Simulation summary

| Formula | Space group | System | Method | Result | expt. |
|---|---|---|---|---|---|
| scheelite-type VLuO$_{4}$ | I4$_{1}$/a | +3% uniaxial deformation along [110] | PBEsol | average volume per atom 11.3 Å³ per atom | unstrained VLuO4 (I41/amd): volume = 12.80 Å³/atom (298 K, diffraction) |
| MnPd4CuGa2 | P4/mmm | at 1.5 GPa | r2SCAN | average DOS within approximately ±0.4 eV of the Fermi level 0.350 states/eV per atom; max. atomic spin moment m$_{s}$ 3.941 μB | - |
| tetragonal SnTl$_{2}$H$_{5}$F | I4mm | - | HSE06 | onset of the high-absorption region (α ≥ 10/μm) 3.851 eV; R(589 nm) 15.51 %; index of refraction at 589 nm 2.299; extinction coefficient at 589 nm 0.000; index of refraction at 193 nm 2.013; extinction coefficient at 193 nm 2.004 | - |
| tetragonal WGe$_{2}$ | I4/mmm | -1.2% equibiaxial strain in (110) | r2SCAN | lattice parameter along the a axis 3.310 Å; unit-cell parameter c 8.083 Å; density 12.34 g cm⁻³; average distance from each atom to its closest neighbor 2.644 Å; minimum first-shell coordination distance d$_{min}$ of Ge 2.632 Å; largest Ge–ligand distance in the first coordination shell 2.748 Å | WGe2 (MoSi2 type, I4/mmm): a = 3.32, c = 8.192 Å (Ge-rich limit of homogeneity range, quenched from 77 kbar synthesis, X-ray powder diffraction); unstrained WGe2 (MoSi2 type, I4/mmm): density = 12.1 g/cm³ (X-ray density, Ge-rich limit of homogeneity range, X-ray powder diffraction) |
| orthorhombic Sn$_{2}$InNi$_{4}$Sb | Pmm2 | - | PET-OMat-S (machine-learned potential) | minimum optical phonon frequency ω$_{min}$ at the Γ point (imaginary modes negative) 58.91 cm-1 | - |
| Sc4PdCo3 | R-3m | - | r2SCAN | ΔE$_{f}$ -0.40 eV per atom | - |
| orthorhombic Cu$_{5}$V | Cmmm | - | N12 | net magnetic moment μ 0.36 μB/atom | - |
| Li4CrFe3O8 | P2/m | -2.4% biaxial strain in the (001) plane | PBEsol | average DOS within approximately ±0.4 eV of the Fermi level 0.517 states/eV per atom; degree of spin polarisation around E$_{F}$ -48.02 %; max. atomic spin moment m$_{s}$ 2.532 μB | - |
| tetragonal Sn$_{2}$Pt$_{5}$ | P4/mmm | - | r2SCAN | bulk elastic modulus 193 GPa | - |
| orthorhombic Ti$_{2}$HfN$_{2}$ | Immm | - | PBEsol | Debye temperature derived from elastic moduli 593.1 K | - |
| orthorhombic GaPtMo | Cmmm | +2% uniaxial deformation along [100] | HISS+SOC | calculated E$_{gap}$ 0.00 eV | - |
| PdAu3In6 | P3m1 | - | r2SCAN-L | average DOS within approximately ±0.2 eV of the Fermi level 0.375 states/eV per atom | - |
| rhombohedral Ti$_{3}$O | R32 | - | PBEsol | ΔE$_{f}$ -1.51 eV per atom | - |
| triclinic C$_{2}$H$_{8}$ClN$_{5}$O | P$\bar{1}$ | - | LDA | directional harmonic mean hole mass ⟨1/m$_{h}$*⟩⁻¹ 3.639 m₀ | - |
| trigonal Ir$_{2}$PtCoSi$_{5}$ | P3m1 | - | PET-OMat-S (machine-learned potential) | ΔE$_{f}$ -0.44 eV per atom | - |
| trigonal ZnPb$_{5}$SeTe$_{5}$ | P3m1 | - | LAK | calculated minimum direct energy gap 1.116 eV | - |